Simulation summary

[MACE-MPA-0 (machine-learned potential)] Ru8Ga (I4/mmm, tetragonal): volume = 14.1 Å^3/atom
[DFT-HSE06] Cd2Si2Sb3P (C2): effective mass of electrons = 0.12 m_e
[DFT-PBEsol] HfMoN2 (P4/mmm), on the lattice of TiMoN2: D(E) averaged from about 0.2 eV below to about 0.2 eV above E_F = 0.536 states/eV per atom, Fermi-surface average of v_F = 5.760 10⁵ m/s
[DFT-r2SCAN] Hf2TiO (Cc): elastic Debye temperature θ_D = 337.1 K
[DFT-r2SCAN] Pd8Te (I4/mmm, tetragonal), ε_[110] = +2.25%, uniaxial: theoretical energy gap = 0.00 eV
[MACE-MPA-0 (machine-learned potential)] Zr2FeNi9 (P4/mmm, tetragonal): bulk modulus = 188 GPa
[TM] TaNiPt (C2/m, monoclinic), P = 4.5 GPa (remark: doubtful: the average over energy may be far from the value at the Fermi level itself, and can even change the other way): D(E) averaged from about 0.4 eV below to about 0.4 eV above E_F = 0.469 states/eV per atom
[DFT-r2SCAN] TaOsAgO6 (P312), -1% biaxial strain in the (0001) plane: volume = 12.5 Å^3/atom
[rSCAN] YLuAl2O6 (P4/mmm, tetragonal) (remark: doubtful: it includes the strain energy of another functional's geometry): E_form = -3.55 eV/atom
[DFT-PBEsol] Ba2Ca2LiZn (Amm2, orthorhombic) (remark: doubtful): average nearest-neighbor distance = 3.130 angstrom, unit-cell parameter c = 23.02 angstrom, mean bond length between the Li site and its 2 nearest neighbours = 2.722 angstrom
[DFT-PBEsol] Ir5CuAl4 (P4/mmm, tetragonal), -1.5% biaxial strain in (001), no Poisson relaxation: theoretical energy gap = 0.00 eV
[PET-OMat-S (machine-learned potential)] MnFeHfSi2 (I-4m2, tetragonal): elastic stiffness c44 = 88.64 GPa, polycrystalline Poisson's ratio ν (Hill average) = 0.310, isotropic aggregate V_P = 5.734 km/s, S-wave velocity of the polycrystalline material = 3.007 km/s, elastic Debye temperature θ_D = 415.8 K
[DFT-r2SCAN] BePb3S4 (R-3m, rhombohedral): D(E) averaged from about 0.2 eV below to about 0.2 eV above E_F = 0.026 states/eV per atom
[SOGGA] Hf2Pt3 (Cmcm, orthorhombic): D(E) averaged from about 0.2 eV below to about 0.2 eV above E_F = 0.460 states/eV per atom
[BEEF-vdW] RhNiCu3Al5 (P4mm, tetragonal): E_form = -0.46 eV/atom
[HISS] UBiTe (P4/nmm, tetragonal), +3% biaxial strain in (001), no Poisson relaxation: highest spin moment of any atom = 2.809 μ_B
[revTPSS] SrMgSi (Pnma), -1% uniaxial strain along [100]: theoretical energy gap = 0.00 eV
[DD-RSH-CAM] BaBi2HfO6 (R3, rhombohedral), fixed SrBi2HfO6 cell: photon energy at which the absorption coefficient reaches 10 μm⁻¹ = 4.728 eV, reflectance (589 nm) = 14.80 %, optical constant n at 589 nm = 2.250, imaginary part of the refractive index at 589 nm = 0.000, optical constant n at 193 nm = 2.735, imaginary part of the refractive index at 193 nm = 0.963
[r²SCANh] In2Ga3P4As (R3m, rhombohedral): theoretical lowest direct band-gap energy E_dir = 1.173 eV
[HSE06+D3] LuInCl6 (C2): theoretical energy gap = 5.15 eV
[DFT-PBEsol] Sr2Pd3CuBi4 (P-4m2, tetragonal), uniaxially strained by -2.4% along [100], zero transverse strain: D(E) averaged from about 0.2 eV below to about 0.2 eV above E_F = 0.439 states/eV per atom, strain energy E_s = 3.220 meV atom⁻¹, σ (uniaxial, tension positive) = -2.047 GPa
[r²SCAN+D3(BJ)-ATM] monoclinic benzene (C6H6), +3% biaxial strain in (001), no Poisson relaxation (remark: doubtful): harmonic mean of the directional hole effective masses = 2.847 m_e
[PET-OMat-S (machine-learned potential)] ZrB12 (Fm-3m, cubic): volume = 7.8 Å^3/atom [lab value: volume = 7.82 Å³/atom (293 K, diffraction)]
[DFT-HSE06] Co5AlCu (I4mm, tetragonal), +1.6% biaxial strain in (001), no Poisson relaxation: theoretical energy gap = 0.00 eV
[PET-OMat-S (machine-learned potential)] EuRhGe3 (I4mm, tetragonal): volume = 20.1 Å^3/atom
[MVS] AsN9 (R-3, rhombohedral): harmonic mean of the directional hole effective masses = 3.297 m_e
[DFT-PBEsol] Au2CuAlTe4 (Aem2): D(E) averaged from about 0.4 eV below to about 0.4 eV above E_F = 0.522 states/eV per atom, total-energy difference E − E(ordered I-42m) = 5.394 meV atom⁻¹
[DFT (LDA)] Ba2HfSTe2Se (Immm, orthorhombic), +1.6% isotropic strain within the (010) plane: theoretical lowest direct band-gap energy E_dir = 0.250 eV
[SCAN+rVV10] fcc Ar, -0.8% isotropic strain within the (111) plane (remark: doubtful): harmonic mean of the directional hole effective masses = 2.240 m_e
[DFT-r2SCAN] TlYbF3 (Pm-3m, cubic) (remark: 4f levels left out): theoretical lowest direct band-gap energy E_dir = 4.838 eV
[DFT-r2SCAN] ordered NbMo2.5W2.5 (P2/c, monoclinic), +0.5% isotropic strain within the (001) plane: D(E) averaged from about 0.4 eV below to about 0.4 eV above E_F = 0.462 states/eV per atom, strain energy E_s = 1.309 meV atom⁻¹, average of the two in-plane principal stresses (tension taken as positive) = 2.668 GPa
[mBJ] Sc2GeO4 (Fd-3m, cubic): effective mass of electrons = 1.28 m_e